DFT results

formula	symmetry	method	V/N [Å³ per atom]	measured
Ga2 Y1	Fd-3m, cubic	MS0	19.3	Ga2 Y1 (P6/mmm): volume = 21.05 Å³/atom (diffraction)